Computed values

Task: estimate the r²SCAN result for galena (PbS) [Fm-3m] (r2SCAN-D4 optimized structure).
Answer: electronic permittivity 14.2
As measured, it has an electronic permittivity of 18.4 (NaCl type, 77 K).

Q: What does B3LYP give for hcp Mg?
A: The volume is 23.0 Å³ per atom.
Experiment gives Mg (P63/mmc) a volume of 23.79 Å³/atom (diffraction).

Task: estimate the PBE0 result for wurtzite AlN [P6_3mc].
Answer: static permittivity 8.1
In experiments on it, the static permittivity is 8.5 (2H).

Q: What does BLYP give for PbCrO4 [P2_1/c]?
A: The energy of formation is -1.83 eV per atom.
In experiments on it, the formation enthalpy is -930.9 kJ/mol (298.15 K).

Task: estimate the LDA result for B20 PdGa.
Answer: longitudinal speed of sound 4.95 km/s, transverse speed of sound 2.47 km/s and Debye temperature 341 K

Q: What does r2SCAN+rVV10 give for TlCl [Pm-3m]?
A: The energy of formation is -1.21 eV per atom.
When TlCl (Pm-3m) is measured, the formation enthalpy is -204.9 kJ/mol (298 K).

Task: estimate the vdW-DF-cx result for chalcopyrite CuAlSe2 [I-42d].
Answer: volume 21.6 Å³ per atom
When CuAlSe2 (I-42d) is measured, the volume is 21.54 Å³/atom (diffraction).

Task: estimate the DD-r2SCANH with spin-orbit coupling result for CsGeI3 [R3m] (on the r2SCAN+rVV10 structure).
Answer: calculated band gap 1.18 eV
In experiments on it, the band gap is 1.74 eV (300 K, band-edge photoluminescence peak).